Simulation summary

compound	space group	case	functional	result	experimental value
CuC₂N₂S₂	P-1	+2% (010) biaxial strain	PBE+D3(BJ)	cell parameter a 3.891 Å; unit-cell edge length b 5.529 Å; c-axis lattice parameter 6.103 Å; ρ_calc 2.468 g/cm3; average nearest-neighbor distance ⟨dNN⟩ 1.408 Å; shortest center-to-vertex distance in the C coordination polyhedron 1.182 Å	CuC2N2S2 (triclinic chain structure, P-1): a = 3.916, b = 5.656, c = 6.068 Å (295 K, synchrotron powder XRD, on the paper's own axes); unstrained CuC2N2S2 (P-1): density 2.356 g/cm³
MnSbS3	R-3	-2.4% biaxial strain in the (0001) plane	rVV10	cell parameter a 6.285 Å; c-axis lattice parameter 18.05 Å; ρ_calc 4.403 g/cm3; average nearest-neighbor distance ⟨dNN⟩ 2.401 Å; shortest center-to-vertex distance in the S coordination polyhedron 2.341 Å; distance from S to its farthest first-shell neighbor 2.960 Å	-
ZrNbN₂	P4/mmm	-4.5% (001) biaxial strain	DFT (PBEsol)	cell parameter a 3.010 Å; c-axis lattice parameter 4.534 Å; ρ_calc 8.578 g/cm3; average nearest-neighbor distance ⟨dNN⟩ 2.128 Å; shortest center-to-vertex distance in the Nb coordination polyhedron 2.128 Å; distance from Nb to its farthest first-shell neighbor 2.267 Å	-
Si₄C₃Ge	P3m1	-	rVV10	cell parameter a 3.069 Å; c-axis lattice parameter 13.55 Å; ρ_calc 3.320 g/cm3; average nearest-neighbor distance ⟨dNN⟩ 1.969 Å	-
CaMn2PAs	P3m1	at 8 GPa	DFT (PBE)	cell parameter a 3.918 Å; c-axis lattice parameter 6.599 Å; ρ_calc 4.841 g/cm3; average nearest-neighbor distance ⟨dNN⟩ 2.417 Å; distance from P to its farthest first-shell neighbor 2.371 Å; volume strain εV -11.31 %	-
RbAu₃S₂	C2/m	-	DFT (PBE)	cell parameter a 20.56 Å; unit-cell edge length b 4.484 Å; c-axis lattice parameter 8.576 Å; ρ_calc 6.840 g/cm3; average nearest-neighbor distance ⟨dNN⟩ 2.524 Å; β angle of the conventional unit cell 114.6 degrees	-
Cs₃As	P6₃/mmc	-	r2SCAN meta-GGA	cell parameter a 8.647 Å; c-axis lattice parameter 5.825 Å; ρ_calc 4.171 g/cm3; average nearest-neighbor distance ⟨dNN⟩ 3.652 Å	-
Ga6PNAs3Sb	Cm	-1% biaxial strain in the (010) plane	DFT (PBE)	cell parameter a 16.95 Å; unit-cell edge length b 3.980 Å; c-axis lattice parameter 7.859 Å; ρ_calc 5.212 g/cm3; average nearest-neighbor distance ⟨dNN⟩ 2.315 Å; shortest center-to-vertex distance in the As coordination polyhedron 2.403 Å	-
Ge₄SSe₃	Pm	pressure: 6 GPa	rev-vdW-DF2	cell parameter a 4.076 Å; unit-cell edge length b 3.777 Å; c-axis lattice parameter 10.39 Å; ρ_calc 5.810 g/cm3; average nearest-neighbor distance ⟨dNN⟩ 2.514 Å	-
YScTa₂O₈	P2	uniaxial strain ∥ [010]: +2%	DFT (PBEsol)	cell parameter a 4.914 Å; unit-cell edge length b 5.758 Å; c-axis lattice parameter 5.168 Å; ρ_calc 7.091 g/cm3; average nearest-neighbor distance ⟨dNN⟩ 1.966 Å; shortest center-to-vertex distance in the Ta coordination polyhedron 1.893 Å	-
Ni₂AgCuAl₂	Amm2	-	DFT (PBEsol)	cell parameter a 4.024 Å; unit-cell edge length b 5.203 Å; c-axis lattice parameter 8.552 Å; ρ_calc 6.357 g/cm3; average nearest-neighbor distance ⟨dNN⟩ 2.420 Å; shortest center-to-vertex distance in the Al coordination polyhedron 2.387 Å	-
rock salt YSb	Fm-3m	pressure: 2 GPa	DFT (PBEsol)	cell parameter a 6.059 Å; ρ_calc 6.290 g/cm3; average nearest-neighbor distance ⟨dNN⟩ 3.030 Å; shortest center-to-vertex distance in the Y coordination polyhedron 3.030 Å; distance from Y to its farthest first-shell neighbor 3.030 Å; volume strain εV -2.868 %	YSb (Fm-3m) at ambient pressure: density 5.97 g/cm³ (298 K); YSb (rock salt, Fm-3m) at ambient pressure: a = 6.163 Å (powder XRD refinement)
AlNbO₄	Cmmm	+0.8% (010) biaxial strain	DFT (PBE)	cell parameter a 6.483 Å; unit-cell edge length b 6.551 Å; c-axis lattice parameter 3.019 Å; ρ_calc 4.762 g/cm3; average nearest-neighbor distance ⟨dNN⟩ 1.967 Å; shortest center-to-vertex distance in the O coordination polyhedron 1.960 Å	-
Mg₂ZnO₃	P3m1	P3m1 ordering, 33% unlike pairs	DFT-LDA	cell parameter a 3.242 Å; c-axis lattice parameter 15.12 Å; ρ_calc 3.909 g/cm3; average nearest-neighbor distance ⟨dNN⟩ 1.952 Å	-
Mg₅Cd₃S₈	P-4	-	DFT (PBEsol)	cell parameter a 5.710 Å; c-axis lattice parameter 11.44 Å; ρ_calc 3.183 g/cm3; average nearest-neighbor distance ⟨dNN⟩ 2.458 Å	-
W3MoS8	Imm2	-	PBE+D3(BJ)	cell parameter a 3.153 Å; unit-cell edge length b 24.25 Å; c-axis lattice parameter 5.462 Å; ρ_calc 7.187 g/cm3; average nearest-neighbor distance ⟨dNN⟩ 2.405 Å; shortest center-to-vertex distance in the Mo coordination polyhedron 2.402 Å	-
VW2Si6	Fmmm	-	DFT (PBE)	cell parameter a 4.540 Å; unit-cell edge length b 7.861 Å; c-axis lattice parameter 13.60 Å; ρ_calc 8.036 g/cm3; average nearest-neighbor distance ⟨dNN⟩ 2.596 Å	-
WSnS₄	Imma	-2% (001) biaxial strain	DFT (PBEsol)	cell parameter a 6.517 Å; unit-cell edge length b 7.406 Å; c-axis lattice parameter 10.80 Å; ρ_calc 5.487 g/cm3; average nearest-neighbor distance ⟨dNN⟩ 2.423 Å; shortest center-to-vertex distance in the S coordination polyhedron 2.367 Å	-
Fe₅CoSi₅	C2/m	-	DFT (PBE)	cell parameter a 9.709 Å; unit-cell edge length b 7.434 Å; c-axis lattice parameter 7.432 Å; β angle of the conventional unit cell 110.1 degrees	-
SiGe	R-3m	-2% biaxial strain in the (0001) plane	DFT (PBE)	cell parameter a 3.887 Å; c-axis lattice parameter 19.61 Å; ρ_calc 3.910 g/cm3; average nearest-neighbor distance ⟨dNN⟩ 2.398 Å; shortest center-to-vertex distance in the Si coordination polyhedron 2.374 Å; distance from Si to its farthest first-shell neighbor 2.427 Å	-
PbSn₄S₂Te₃	I4mm	-	r2SCAN meta-GGA	cell parameter a 4.396 Å; c-axis lattice parameter 31.62 Å; ρ_calc 6.136 g/cm3; average nearest-neighbor distance ⟨dNN⟩ 2.876 Å	-
Zn₂SiO₄	I-42d	-1% (001) biaxial strain	DFT (PBE)	cell parameter a 7.051 Å; c-axis lattice parameter 6.605 Å; ρ_calc 4.507 g/cm3; average nearest-neighbor distance ⟨dNN⟩ 1.748 Å; shortest center-to-vertex distance in the O coordination polyhedron 1.654 Å; distance from O to its farthest first-shell neighbor 1.654 Å	unstrained Zn2SiO4 (I-42d): a = 7.007, c = 6.464 Å (diffraction structure refinement); unstrained Zn2SiO4 (willemite, R-3): density 4 g/cm³
Ti₈CN₃	C222	-	DFT (PBEsol)	cell parameter a 5.840 Å; unit-cell edge length b 8.795 Å; c-axis lattice parameter 5.843 Å; ρ_calc 4.836 g/cm3; average nearest-neighbor distance ⟨dNN⟩ 2.043 Å; shortest center-to-vertex distance in the C coordination polyhedron 2.058 Å	-
CoNiB	Ima2	-1.6% biaxial strain in the (001) plane	DFT (PBEsol)	cell parameter a 4.091 Å; unit-cell edge length b 4.837 Å; c-axis lattice parameter 5.000 Å; ρ_calc 8.623 g/cm3; average nearest-neighbor distance ⟨dNN⟩ 2.076 Å; shortest center-to-vertex distance in the Co coordination polyhedron 2.095 Å	-